AM05 gives α-CsCl (Pm-3m) a volume of 35.2 Å³ per atom. Measurements on it find a volume of 34.84 Å³/atom (diffraction). r2SCAN gives RbCdScN₂ (P-4m2) a volume of 21.2 Å³ per atom. LAK gives stishovite (SiO2) (P42/mnm) a theoretical bandgap of 6.93 eV. Measurements on it find an optical gap of 8.75 eV (single crystal, 290 K, optical absorption threshold). PBE predicts that PbZnS₂ (P6₃mc) has a theoretical minimum direct band gap of 1.564 eV. LDA gives CuCl₂ (Pnnm) ((010) in-plane biaxial strain of -3%) (remark: doubtful) a volume of 19.0 Å³ per atom. In the lab, unstrained CuCl2 (C2/m) shows a volume of 21.92 Å³/atom (diffraction). AM05 predicts that zinc-blende CdSe (F-43m) has a volume of 29.0 Å³ per atom. As measured, CdSe (P63mc) has a volume of 28.05 Å³/atom (diffraction). r2SCAN gives ordered GaP₀.₂As₀.₈ (R3m) a volume of 22.2 Å³ per atom. PBEsol gives SnSi₂O₆ (C2) ((001) in-plane biaxial strain of -0.75%) a volume of 13.9 Å³ per atom. PBEsol predicts that Ti₃Ta₅C₄ (P3m1) (-1.5% [0001] uniaxial strain) has a volume of 13.0 Å³ per atom. LDA gives Al₄PN₃ (P-43m) a G_VRH of 85.88 GPa, a VRH-averaged elastic modulus E of 219.1 GPa, an elastic tensor component C11 of 234.2 GPa, an elastic tensor component C12 of 126.9 GPa, an elastic tensor component C44 of 117.8 GPa and a ν (Hill average) of 0.276. rVV10 predicts that 1T-CrS₂ has a magnetic moment per atom of 0.69 μB per atom. r2SCAN predicts that MgCd2Se3 (P21) (-0.5% uniaxial strain along [010]) has a direction-averaged hole mass mh (harmonic mean) of 0.396 mₑ, a ΔE vs. the undeformed cell of 0.095 meV atom⁻¹ and an axial stress under uniaxial loading (tensile positive) of -0.217 GPa. PBEsol gives WMo₅ (P4/mmm) (-0.8% [001] uniaxial strain) an average transverse strain of 0.212 %. GFN1-xTB (tight binding) gives CdC6 (P6/mmm) (at 3 GPa) a volume of 14.4 Å³ per atom. LDA predicts that Y₂NiMnO₆ (P-6m2) (remark: doubtful: it includes the strain energy of another functional's geometry) has a formation energy per atom of -2.84 eV atom⁻¹. PBEsol gives Ba₂ZrTiO₆ (Pmm2) (ε_biax = -3% in the (001) plane, all other strains zero) an avg. NN distance rNN of 2.098 Å, a d_min(Ti–first shell) of 1.832 Å and a first-shell Ti bond distance (max.) of 1.996 Å. PBE gives TiWO₅ (I4mm) (remark: doubtful: it includes the strain energy of another functional's geometry) a formation energy per atom of -2.42 eV atom⁻¹. MACE-MPA-0+D3(BJ) (machine-learned potential) predicts that AlAsO4 (I-4) (+0.8% biaxial strain in the (001) plane) has a volume of 16.8 Å³ per atom. Measurements on unstrained AlAsO4 (P3121) find a volume of 13.63 Å³/atom (293 K, diffraction). PET-MAD-S 1.6+D3(BJ) (machine-learned potential) predicts that B3 ZnO has a volume of 11.7 Å³ per atom. As measured, ZnO (P63mc) has a volume of 11.80 Å³/atom (diffraction). rVV10 gives ordered Sn₀.₅Ge₀.₅Te (Pmn2₁) ((010) in-plane biaxial strain of +1.6%) a ΔE vs. the undeformed cell of 3.448 meV atom⁻¹ and a ⟨σ∥⟩ (tension positive) of 1.046 GPa. r²SCAN+D3(BJ) predicts that AuSe2NbO7 (Cmcm) (on the lattice of AgSe2NbO7) (remark: doubtful) has a theoretical bandgap of 0.90 eV. PBEsol predicts that CoPdMn (P-3m1) (remark: not the ground state; doubtful) has a formation energy per atom of 0.15 eV atom⁻¹. PET-OMAD-S (machine-learned potential) predicts that ordered AlAs₀.₅Sb₀.₅ (P3m1) has a volume of 25.9 Å³ per atom. rev-vdW-DF2 predicts that WMoO6 (P21/m) (-1% biaxial strain in the (001) plane) has a first-shell W bond distance (max.) of 1.990 Å and a strain perpendicular to the (001) plane of 1.646 %. AM05 gives HfVO₄ (Cmmm) ((001) in-plane biaxial strain of +3%) a magnetic moment per atom of 0.17 μB per atom. PBE predicts that rock-salt CdS (Fm-3m) has a theoretical bandgap of 0.25 eV. As measured, CdS (P63mc) has a band gap of 2.42 eV. PBE0 predicts that wurtzite BP has a theoretical minimum direct band gap of 4.390 eV. In experiments on BP (F-43m), the smallest direct gap is 4.25 eV (film, photo- and electroreflectance). LDA gives InMnF₄ (P-43m) (remark: not the ground state) an average DOS within approximately ±0.2 eV of the Fermi level of 0.212 states/eV per atom, a spin polarization near the Fermi level of -45.76 % and a highest spin moment of any atom of 4.481 μ_B. PBEsol predicts that ordered In₀.₅Ga₀.₅N (P-4m2) has an elastic tensor component C33 of 219.9 GPa, an elastic tensor component C44 of 105.0 GPa, a ν (Hill average) of 0.298, a calculated Vickers hardness (empirical relation) of 11.16 GPa, a speed of sound (longitudinal, polycrystalline) of 6.228 km/s and an aggregate shear-wave velocity VS of 3.340 km/s. PBE predicts that Ba₂HfS₄ (I4/mmm) ((100) in-plane biaxial strain of -0.75%) has a volume of 27.5 Å³ per atom. PET-OMat-S (machine-learned potential) predicts that AuAg₂Sn₃ (Cmmm) has a volume of 22.5 Å³ per atom. PBEsol predicts that LiO (P-62m) has a volume of 8.3 Å³ per atom. Experiment gives LiO (P63/mmc) a volume of 8.37 Å³/atom (diffraction).